DFT results

Task: estimate the WC result for a neutral Sc vacancy in ScInO3 (space group P63/mmc) (30-atom cell).
Answer: computed max. energy gap near E_F 1.791 eV and computed energy separation between the highest filled and lowest empty states 0.000 eV

Q: What does HSE06@PBE give for a (11-20)-oriented NaSbTe2 surface (space group P3m1, #156) (7.8 Å film) (remark: doubtful: the cells may differ in a second way, such as a distortion that only some of them made, so their differences needn't come from the stated change)?
A: The computed minimum direct band gap is 1.498 eV.
In the lab, bulk NaSbTe2 (alloy, Fm-3m) shows a band gap of 0.47 eV.

Task: estimate the LDA result for a Pb-for-Sn substitution in ordered Si0.5Ge0.25Sn0.25 (space group P-4m2, #115) (under +2.4% of biaxial strain in the (001) plane, 25% Pb).
Answer: computed energy separation between the highest filled and lowest empty states 0.032 eV

Q: What does r2SCAN give for AuNi3Sn4 (space group P2/m, #10)?
A: The density of states within about 0.4 eV of the Fermi energy is 0.446 states/eV per atom.

Task: estimate the HSEsol result for a neutral vacancy on the Al sublattice (site 2 of 4) in ordered In0.5Al0.5P (space group R3m, #160) (48-atom cell) (remark: doubtful: the moment doesn't fit the electron count, so bands are partly filled on this k-mesh).
Answer: computed max. energy gap near E_F 1.042 eV, computed energy separation between the highest filled and lowest empty states 0.000 eV, net spin magnetic moment per cell 2.532 μ_B and largest local spin magnetic moment μ_spin 0.340 μ_B
In experiments on In0.5Al0.5P (alloy, F-43m), the smallest direct gap is 2.69 eV (film, 5 K).

Task: estimate the PBE result for the (100) surface of TiWO5 (space group Pmn21) (5.7 Å film).
Answer: valence band maximum below the vacuum level 7.09 eV

Q: What does MACE-MPA-0+D3(BJ) (machine-learned potential) give for Sc3InAlN5 (space group R3m)?
A: The G_H is 135.4 GPa, the Young's modulus E in the Hill approximation is 335.4 GPa, the elastic modulus C11 is 415.8 GPa, the elastic modulus C12 is 133.6 GPa, the elastic modulus C13 is 103.7 GPa and the elastic modulus C33 is 412.7 GPa.

Task: estimate the PBE result for the (10-10) surface of CaLiAs (space group P-62m) (6.2 Å film).
Answer: E_surf 0.93 J m-2

Task: estimate the MACE-MPA-0 (machine-learned potential) result for delafossite YCuO2 (space group R-3m, #166).
Answer: atomic volume 15.9 Å³ per atom

Q: What does r2SCAN+D3(BJ) give for a sheet of Bi3SbTe6 (space group Cm, #8) (2 layers) (remark: doubtful)?
A: The valence band maximum below the vacuum level is 5.05 eV.

Task: estimate the HSE06@PBE result for a sheet of ordered MoS1.5Se0.5 (space group Pm, #6) (1 layer) (remark: doubtful).
Answer: conduction band minimum below the vacuum level 3.55 eV

Task: estimate the PBE result for a neutral Hf-on-Co antisite (6-fold site) in Hf4Co7Ge6 (space group Im-3m) (34-atom cell, from the pure elements) (remark: doubtful: it includes the strain energy of another functional's geometry).
Answer: E_f 1.83 eV